Simulation summary

1. CrRu2Sn (space group R-3m, no. 166), aluminum at the tin position (Al(Sn)), 1 in 8: PET-OMat-S (machine-learned potential) energy of substitution -1.04 eV
2. Al6As3GaP4 (space group R3m, no. 160), neutral arsenic vacancy (V(As)) (site 2 of 3), 42-atom cell: HSE06 hybrid DFT (remark: doubtful) net magnetic moment of the simulation cell (spin only) 1 μ_B
3. CuMgSi (space group P31m, no. 157), neutral silicon vacancy (V(Si)) (next to 6 Cu and 3 Mg), 27-atom cell, from the pure elements: DFT-LDA (remark: doubtful: it includes the strain energy of another functional's geometry) E_f 0.17 eV
4. Al3B2Ga3P8 (space group R3m, no. 160), arsenic at the phosphorus position (As(P)) (site 1 of 8), 1 in 24: r2SCAN meta-GGA unit-cell parameter a 3.717 angstrom, lattice parameter c 73.50 angstrom, mean separation between the doped site and its nearest neighbour (NN) 2.041 angstrom, relative change in volume per atom 0.454 %
5. CdIn2O6Sn (space group R3, no. 146), neutral cadmium-on-indium antisite (Cd(In)) (site 2 of 2), 30-atom cell: DFT-LDA net magnetic moment of the simulation cell (spin only) 1 μ_B, maximum site-projected spin moment 0.157 μ_B
6. hexagonal H3O3Y, (0001)-oriented surface, 8.7 Å film: DFT (PBEsol) ionization energy 5.51 eV
7. GeHf2Nb (space group P4/mmm, no. 123): vdW-DF3-opt2 average DOS within approximately ±0.2 eV of the Fermi level 0.755 states/eV per atom, mean Fermi speed 3.472 10⁵ m/s
8. CaSnO3 (space group R-3), Ag substituting for Sn, 1 in 6: HSE06 hybrid DFT computed widest band gap in the vicinity of the Fermi level 1.902 eV, computed HOMO-LUMO energy gap ΔE_HL 1.751 eV, net magnetic moment of the simulation cell (spin only) 1 μ_B, maximum site-projected spin moment 0.263 μ_B [lab value: undoped CaSnO3 (R-3): band gap 4.4 eV (powder, optical absorption)]